DFT results

Crystal & Space group & System & Theory & Remark & IP [eV] & lab value \\
\hline
Ga₂SeS & - & atomically thin sheet & HSE06 & - & 6.51 & - \\
P-gold(I) bromide & - & atomically thin sheet, 4-layer-thick film & MS2 & - & 5.28 & - \\
orthorhombic germanium selenide & - & atomically thin sheet, 2-layer-thick film & PBE & - & 4.51 & GeSe (orthorhombic (GeS-type, Pnma)): ionisation energy = 5.47 eV (photoemission) \\
V2Cl3Br3 & - & S substituting for Cl in a sheet, 16.7% S & SCAN & doubtful: the cells may differ in a second way, such as a distortion that only some of them made, so their differences needn't come from the stated change & 6.73 & - \\
SnGeSe₄ & - & atomically thin sheet & LAK & - & 6.06 & - \\
antimony telluride & Pnma & atomically thin sheet, 2-layer-thick film & HSE06@PBE & - & 4.74 & - \\
zinc metasilicate(001) surface & C2/m & film 5.5 angstroms in thickness & WC & - & 7.07 & - \\
BiAsSeTe₂ & - & atomically thin sheet & LDA & doubtful & 5.54 & - \\
Al₂CS(112̄0) surface & R3m & film 6.9 angstroms in thickness & r²SCAN & - & 4.91 & - \\
α-tin monosulfide & Pnma & atomically thin sheet, 3-layer-thick film & LDA & - & 4.92 & SnS (Pnma): ionisation energy = 4.71 eV (single crystal, 300 K, XPS) \\
InGaNAs(112̄0) surface & R3m & film 5.4 angstroms in thickness & r²SCAN & - & 4.89 & - \\
PbBr2 & Cmce & sheet, 2 layers & HSE06@PBE & - & 7.49 & - \\
HfTiAs₂Br₂ & Pm & atomically thin sheet, 2-layer-thick film & rVV10 & doubtful & 4.48 & - \\
4H-germanium(0001) surface & P6₃/mmc & H-capped slab of thickness 13.1 Å & r²SCAN & - & 4.50 & - \\
zinc-blende magnesium oxide(110) surface & - & film 9.8 angstroms in thickness & PBE & - & 5.52 & MgO (Fm-3m): ionisation energy = 9.1 eV (UPS) \\
zinc-blende cadmium oxide(110) surface & - & film 7.3 angstroms in thickness & PBE & - & 5.68 & - \\